scheelite-type KIO4 by B3LYP -> computed direct band gap 4.62 eV
TlBiTe2 in R-3m by OFR2 -> computed direct band gap 0.47 eV
ZnGd2BaO5 in #62 by B3LYP -> computed direct band gap 4.98 eV
anatase TiO2 by r2SCANh -> computed direct band gap 3.74 eV [observed: smallest direct gap 3.5 eV (anatase)]
orthorhombic GaLaO3 in #62, at the r2SCAN geometry by an optimally tuned hybrid with spin-orbit coupling -> computed direct band gap 6.05 eV [observed: band gap 4.4 eV]
CuH in P63mc by vdW-DF2 -> computed direct band gap 1.97 eV
epsilon-TeI4 by HSE06, corrected for spin-orbit coupling -> computed direct band gap 2.30 eV
bromargyrite (AgBr) by HSE06 -> computed direct band gap 3.67 eV [observed: AgBr (phase not stated): smallest direct gap 4.44 eV (4.2 K, exciton peak plus binding energy, optical absorption)]
beta-Ge3N4 by vdW-DF2 -> computed direct band gap 1.06 eV
BiTeCl in #186 by PBEsol -> computed direct band gap 1.27 eV [observed: band gap 0.7 eV (polar hexagonal layered, optical spectroscopy)]
orthorhombic Ba2SiO4 in #62 by vdW-DF2 -> computed direct band gap 4.57 eV
TiBa2Ge2O8 in #35 by LDA -> computed direct band gap 3.94 eV
wittichenite (Cu3BiS3) by r2SCAN+rVV10, corrected for spin-orbit coupling -> computed direct band gap 0.68 eV [observed: Cu3BiS3 (P212121): smallest direct gap 1.18 eV (film, 80 K, optical absorption onset)]
O'3-NiNaO2 by r2SCAN -> computed direct band gap 0.63 eV
alpha-InCuSe2 by HSE06+D3 -> computed direct band gap 0.93 eV [observed: band gap 1.05 eV (chalcopyrite, direct)]
Bi4Ge3O12 in I-43d, on the r2SCAN structure by LC-ωPBE -> computed direct band gap 10.11 eV [observed: band gap 4.1 eV (eulytite, 298 K, approximate value)]